formula  symmetry  system  theory  remark  work function [eV]  experiment
Zn4AgPd5(110) surface  P4/mmm, tetragonal  8.2 Å film  AM05  -  4.3  -
tantalum(IV) selenide (TaSe2)  R-3m, rhombohedral  atomically thin sheet, 2 layers  vdW-DF2  -  5.1  TaSe2 (P63/mmc): work function = 5.5 eV (film, 4 layers, in-situ ultraviolet photoemission)
CoPt2Cu2  R3m  (11-20) surface, 8.0 Å film  HSE06 hybrid DFT  doubtful  4.6  -
AuPdV(110) surface  I4mm, tetragonal  3.9 Å film  HSE06 hybrid DFT  doubtful  4.5  -